| crystal | space group | functional | remark | result | experiment |
|---|---|---|---|---|---|
| Sr2Bi2O2S3 | C2/m, monoclinic | r2SCAN meta-GGA | - | pressure derivative of the band gap -33.3 meV/GPa; computed V(dE_g/dV) 1.57 eV; computed change in the smallest direct energy gap per unit volumetric strain 0.32 eV; bulk modulus B 47.0 GPa | - |
| SrCo6O11 | P63/mmc, hexagonal | r2SCAN+U | - | pressure derivative of the band gap -21.1 meV/GPa; computed V(dE_g/dV) 4.08 eV; computed change in the smallest direct energy gap per unit volumetric strain 4.54 eV; volume scaling exponent of the magnetic moment 1.53; bulk modulus B 194 GPa | - |
| MgCr5S8 | I-4m2 | r2SCAN meta-GGA | - | pressure derivative of the band gap 32.1 meV/GPa; computed V(dE_g/dV) -2.67 eV; computed change in the smallest direct energy gap per unit volumetric strain -2.31 eV; volume scaling exponent of the magnetic moment 0.31; bulk modulus B 83.1 GPa | - |
| yellow thallium monoiodide | - | r2SCAN+rVV10 | - | pressure derivative of the band gap -78.5 meV/GPa; computed V(dE_g/dV) 1.49 eV; computed change in the smallest direct energy gap per unit volumetric strain 1.51 eV; bulk modulus B 19.0 GPa | bulk modulus = 17.1 GPa |
| SrLaAgSeS2 | Cmcm, orthorhombic | r2SCAN+rVV10 | - | pressure derivative of the band gap -1.4 meV/GPa; computed V(dE_g/dV) 0.06 eV; computed change in the smallest direct energy gap per unit volumetric strain -0.83 eV; bulk modulus B 45.1 GPa | - |
| C6H16Br4Cu2N2 | P21/c, monoclinic | r2SCAN+rVV10 | - | pressure derivative of the band gap 97.1 meV/GPa; computed V(dE_g/dV) -2.10 eV; computed change in the smallest direct energy gap per unit volumetric strain -2.15 eV; bulk modulus B 21.7 GPa | - |
| TlNdTe2 | R-3m, rhombohedral | r2SCAN+rVV10 | 4f levels left out | pressure derivative of the band gap -157 meV/GPa; computed V(dE_g/dV) 5.36 eV; computed change in the smallest direct energy gap per unit volumetric strain 3.55 eV; bulk modulus B 34.1 GPa | - |
| barium fluorogermanate | R-3m, rhombohedral | r2SCAN meta-GGA | - | pressure derivative of the band gap 60.9 meV/GPa; computed V(dE_g/dV) -2.98 eV; computed change in the smallest direct energy gap per unit volumetric strain -3.34 eV; bulk modulus B 49.0 GPa | - |
| PbCl4 | C2/c | r2SCAN+rVV10 | - | pressure derivative of the band gap -210 meV/GPa; computed V(dE_g/dV) 2.06 eV; computed change in the smallest direct energy gap per unit volumetric strain 2.06 eV; bulk modulus B 9.8 GPa | - |
| ZnNi9O10 | P-1, triclinic | r2SCAN+U | - | pressure derivative of the band gap 27.1 meV/GPa; computed V(dE_g/dV) -5.71 eV; volume scaling exponent of the magnetic moment 0.12; bulk modulus B 211 GPa | - |
| Sr2Co(BO3)2 | C2/m, monoclinic | r2SCAN+U | - | pressure derivative of the band gap -3.9 meV/GPa; computed V(dE_g/dV) 0.42 eV; computed change in the smallest direct energy gap per unit volumetric strain 0.45 eV; volume scaling exponent of the magnetic moment 0.00; bulk modulus B 106 GPa | - |
| BaGd2O4 | Fd-3m, cubic | r2SCAN meta-GGA | - | pressure derivative of the band gap 18.7 meV/GPa; computed V(dE_g/dV) -2.01 eV; volume scaling exponent of the magnetic moment 0.02; bulk modulus B 107 GPa | - |
| Ag2GaAsSe4 | I-4, tetragonal | r2SCAN+rVV10 | - | pressure derivative of the band gap 5.0 meV/GPa; computed V(dE_g/dV) -0.28 eV; computed change in the smallest direct energy gap per unit volumetric strain 2.12 eV; bulk modulus B 55.9 GPa | - |
| Ag2Mg(CO3)2 | C2/m, monoclinic | r2SCAN meta-GGA | - | pressure derivative of the band gap 20.9 meV/GPa; computed V(dE_g/dV) -1.60 eV; computed change in the smallest direct energy gap per unit volumetric strain -4.97 eV; bulk modulus B 76.5 GPa | - |
| RbNaO | P4/nmm, tetragonal | r2SCAN meta-GGA | - | pressure derivative of the band gap 152 meV/GPa; computed V(dE_g/dV) -6.10 eV; computed change in the smallest direct energy gap per unit volumetric strain -6.49 eV; bulk modulus B 40.2 GPa | - |
| alpha-Mg2V2O7 | P21/c | r2SCAN meta-GGA | - | pressure derivative of the band gap 13.7 meV/GPa; computed V(dE_g/dV) -1.38 eV; computed change in the smallest direct energy gap per unit volumetric strain -1.37 eV; bulk modulus B 101 GPa | - |
| ZnAlON | Pca21, orthorhombic | r2SCAN meta-GGA | - | pressure derivative of the band gap 27.9 meV/GPa; computed V(dE_g/dV) -4.94 eV; computed change in the smallest direct energy gap per unit volumetric strain -4.94 eV; bulk modulus B 177 GPa | - |
| KCaF3 | Pm-3m | r2SCAN meta-GGA | - | pressure derivative of the band gap 88.4 meV/GPa; computed V(dE_g/dV) -4.84 eV; computed change in the smallest direct energy gap per unit volumetric strain -4.21 eV; bulk modulus B 54.8 GPa | - |
| TlBe2(BO3)F2 | R32, rhombohedral | r2SCAN meta-GGA | - | pressure derivative of the band gap -98.3 meV/GPa; computed V(dE_g/dV) 3.67 eV; bulk modulus B 37.3 GPa | - |
| Ca5BiP2 | I4/mcm, tetragonal | r2SCAN+rVV10 | - | pressure derivative of the band gap 40.8 meV/GPa; computed V(dE_g/dV) -1.79 eV; computed change in the smallest direct energy gap per unit volumetric strain -0.26 eV; volume scaling exponent of the magnetic moment 0.00; bulk modulus B 43.8 GPa | - |
| Ba3YScS6 | R-3c, rhombohedral | r2SCAN+rVV10 | - | pressure derivative of the band gap -17.0 meV/GPa; computed V(dE_g/dV) 0.95 eV; computed change in the smallest direct energy gap per unit volumetric strain 1.06 eV; bulk modulus B 55.7 GPa | - |
| C14H11ClN2O | P-1, triclinic | r2SCAN+rVV10 | - | pressure derivative of the band gap -35.3 meV/GPa; computed V(dE_g/dV) 0.45 eV; computed change in the smallest direct energy gap per unit volumetric strain 0.66 eV; bulk modulus B 12.6 GPa | - |
| aluminium nitride | R3m, rhombohedral | r2SCAN meta-GGA | - | pressure derivative of the band gap 6.3 meV/GPa; computed V(dE_g/dV) -1.32 eV; computed change in the smallest direct energy gap per unit volumetric strain -9.20 eV; bulk modulus B 211 GPa | AlN (wurtzite, P63mc): pressure slope of the gap = 49 meV/GPa, bulk modulus = 207.9 GPa |
| ScTiRuO6 | P-31c, trigonal | r2SCAN meta-GGA | - | pressure derivative of the band gap -3.9 meV/GPa; computed V(dE_g/dV) 0.70 eV; computed change in the smallest direct energy gap per unit volumetric strain 0.66 eV; volume scaling exponent of the magnetic moment 0.13; bulk modulus B 181 GPa | - |